DFT results

r²SCAN+SOC predicts that a (010)-oriented surface of Na$_{6}$CdGe$_{2}$ (C2/m, #12) (slab thickness = 7.8 Å) has an electronic DOS in a window of about ±0.2 eV centered on the Fermi energy of 0.361 states/eV per atom.
PET-OMAD-S (machine-learned potential) predicts that TaNb4Ru5 (P4/m) has a lowest zone-center optical phonon frequency (negative if imaginary) of 71.18 cm^-1.
DFT (PBEsol) predicts that Al$_{8}$SiCN$_{4}$S$_{2}$ (Amm2, #38) has a V/N of 13.8 Å^3/atom.
HSE03 predicts that V$_{\mathrm{Ga}}^{0}$ (site 2 of 3) in Mg$_{2}$AgGa$_{8}$ (P4/mmm, #123) (33 atoms/cell) has an electronic DOS in a window of about ±0.4 eV centered on the Fermi energy of 0.330 states/eV per atom.
DFT (PBEsol) gives the (10-10) surface of CoPtCu4 (P-3m1) (6.7 Å film) a net magnetization of 0.28 μB per atom.
HSE12s predicts that A-site-ordered perovskite LaFe$_{4}$Cu$_{3}$O$_{12}$ (remark: doubtful) has a maximum local spin moment of 4.065 μ_B. Measurements on it find an ordered moment of 4.03 μB (for Fe, 50 K, neutron powder diffraction).
r2SCAN meta-GGA gives Cr$_{\mathrm{Mn}}$ (site 1 of 3) in MnGa (R-3m, #166) (substitution level 1/13) (remark: doubtful) a substitutional energy of -0.45 eV.
MACE-MPA-0 (machine-learned potential) gives monazite-type strontium selenate a V/N of 15.5 Å^3/atom. As measured, it has a volume of 14.52 Å³/atom (diffraction).